DFT results

ZnHgB4C2Si2 [Pm] was studied in GGA-PBEsol, where its calculated band gap equals 0.00 eV.
vanadium hafnium niobium oxide (VHf2NbO8) [I-4] was studied in LAK, where its largest spin moment on one atom equals 1.840 μB.
Within PBEsol+U, Ti incorporated on the Ta sublattice in magnesium tantalum oxide (MgTa2O6) [P4_2/mnm] (sublattice concentration 1/8) is found to have a calculated widest gap near the Fermi level of 2.732 eV and a calculated gap between filled and empty levels of 0.000 eV. In the lab, undoped MgTa2O6 (P42/mnm) shows a band gap of 4.28 eV (absorption edge in optical transmission).
B4 ZnO was studied in GGA-PBE, where its formation energy equals -1.44 eV per atom. When it is measured, the formation enthalpy is -83.7 kcal/mol (zincite, 298 K).
Within B3LYP, Li4H4SeSO10 [P1] is found to have a calculated band gap of 6.57 eV.
The (010) face of yttrium hafnium oxide (Y2Hf2O7) [C2/m] (4.7 Å thick layer) was studied in HSE03, where its ionization energy equals 5.92 eV.
The (11-20) face of tantalum niobium nitride (TaNbN2) [P-6m2] (5.8 Å thick layer) was studied in LDA, where its work function equals 4.43 eV.
Within GGA-PBEsol, N incorporated on the Se sublattice in hexagonal ZnSe (sublattice concentration 1/18) is found to have a calculated widest gap near the Fermi level of 1.188 eV and a calculated gap between filled and empty levels of 0.000 eV. Experiment gives undoped ZnSe (wurtzite, P63mc) a band gap of 2.8 eV (0 K, direct).
Within GGA-PBEsol, the (11-20) face of titanium nitride (Ti2N) [R-3m] (7.5 Å thick layer) is found to have a calculated band gap of 0.00 eV.
Within GGA-PBEsol, a sheet of SnGeSe3S (remark: doubtful: the gap is so narrow that the bands may be inverted) is found to have a hole mass (harmonic mean over directions) of 0.319 m_e.
a (100)-oriented PdNiGeSi surface [Pmn2_1] (3.5 Å thick layer) was studied in r²SCAN, where its work function equals 4.75 eV.
C incorporated on the N sublattice in Hf2N2S [P-3m1] (16.7% C-doped) was studied in GGA-PBE (remark: doubtful), where its net spin moment of the cell equals 0.139 μB and its largest spin moment on one atom equals 0.036 μB.
a (010)-oriented Ga2AsN surface [Cm] (10.7 Å thick layer) was studied in GGA-PBE, where its ionization energy equals 5.29 eV.
Within PET-OMAD-S (machine-learned potential), a (100)-oriented θ-Al2O3 surface (17.4 Å thick layer) is found to have a surface energy of 0.73 J/m². Measurements on Al2O3 (phase not stated) find a mean surface energy of 0.905 J/m² (polycrystal).
Within GGA-PBEsol, Mn incorporated on the Nb sublattice (3-fold site) in tantalum niobium carbide (Ta2Nb2C3) [R3m] (sublattice concentration 1/8) is found to have a lattice constant a of 3.091 Å, a lattice constant c of 30.43 Å, a mean distance from the doped site to its 3 nearest neighbours of 2.024 Å and a change in volume per atom of -1.490 %.
Within GGA-PBEsol, In2AlGaAs3Sb [Pm] is found to have a highest zone-centre vibration of the computed cell of 327.0 cm⁻¹ and an energy of mixing from In2Ga2As3Sb and In2Al2As3Sb in the Pm structure of -2.631 meV/atom.
a (11-20)-oriented intermetallic CoCuGa3 surface [P3m1] (6.2 Å thick layer) was studied in SevenNet-0 (machine-learned potential), where its surface energy equals 0.84 J/m².
Within HSE06@PBE, the (100) surface of Ag2Se [Cmcm] (6.9 Å film) is found to have a calculated band gap of 1.92 eV. Measurements on bulk Ag2Se (P212121) find a band gap of 0.07 eV (approximate).
a (010)-oriented monoclinic HfO2 surface (10.3 Å thick layer) was studied in LDA, where its electron affinity equals 2.11 eV. Measurements on HfO2 (phase not stated) find an electron affinity of 2.5 eV.
The (110) surface of zinc-blende GaN [F-43m] (6.4 Å film) was studied in r²SCAN, where its ionization energy equals 5.96 eV. As measured, GaN (P63mc) has an ionisation energy of 7.5 eV (p-type; sum of electron affinity and band gap).
Within GGA-PBEsol, C incorporated on the N sublattice (next to 1 Al and 3 Sc) in scandium aluminum nitride (ScAlN2) [P3m1] (sublattice concentration 1/18) is found to have a lattice constant a of 3.326 Å, a lattice constant c of 5.146 Å, a mean distance from the doped site to its 4 nearest neighbours of 2.046 Å and a change in volume per atom of 0.823 %.
Within r²SCAN+rVV10, an isolated sheet of TiSn2S3Se3 [R3] (2-layer stack) (remark: doubtful) is found to have an electron affinity of 6.11 eV.
The (001) surface of TiGe2O6 [C2] (5.8 Å film) was studied in RPBE (remark: doubtful: it includes the strain energy of another functional's geometry), where its surface energy equals 1.44 J/m².
Within GGA-PBEsol, a (100)-oriented CdZn2S2Se surface [Imm2] (7.9 Å thick layer) is found to have an ionization energy of 5.84 eV.